WSe2 (tungsten diselenide), 2D sheet, +4% biaxial strain in its plane; DFT (PBE); strain energy Es 41.56 meV per atom; mean normal membrane stress (tension positive) 4.853 N/m
LiBS2 (lithium metathioborate) (R3m, no. 160), at 8 GPa; DFT (PBE); hole effective mass (harmonic mean over directions) 0.794 m_0
zincblende zinc sulfide (F-43m, no. 216), -1.5% biaxial strain in the (001) plane; Stillinger-Weber (force field); volume 19.5 Å³/atom; vs lab value: unstrained ZnS (F-43m): volume = 20.51 Å³/atom (diffraction)
ordered PbSe0.6Te0.4 (C2/m, no. 12), -2.4% biaxial strain in the (0001) plane; r2SCAN meta-GGA; calculated E_gap 0.40 eV
LiAg2Sb (lithium silver antimonide) (Fm-3m, no. 225); PBE+D3 (remark: without LO-TO splitting); maximum zone-center phonon frequency (no LO-TO splitting) 233 cm-1
CdBe4S4Te (R3m, no. 160); MACE-MPA-0 (machine-learned potential); volume 18.3 Å³/atom
cubic aluminum phosphide; DFT (PBEsol); calculated direct band gap 3.152 eV; vs lab value: smallest direct gap = 3.62 eV (zincblende, 300 K, excitonic gap, photoluminescence)
ordered Ge0.5Si0.5O2 (P321, no. 150), +2% biaxial strain in the (0001) plane, other dimensions held; DFT (PBEsol); me* 0.59 m_0
AuBe (P213); DFT-LDA; DOS within ~0.2 eV of EF 0.225 states/eV per atom
FePtPdNi (Pmmm); DFT (PBEsol); magnetic moment per atom 1.15 μ_B/atom
ordered Ga0.5Al0.5N (Pmn21, no. 31), +3% biaxial strain in the (100) plane; PW91; calculated direct band gap 2.444 eV
Co3NiCu2 intermetallic (Cm, no. 8), -2% uniaxial strain along [010]; DFT (PBE); DOS within ~0.2 eV of EF 1.004 states/eV per atom; spin polarisation near the Fermi level -68.04 %; maximum local spin moment 1.665 μB; strain energy Es 3.178 meV per atom; stress along the uniaxial loading direction (positive for tension) -4.508 GPa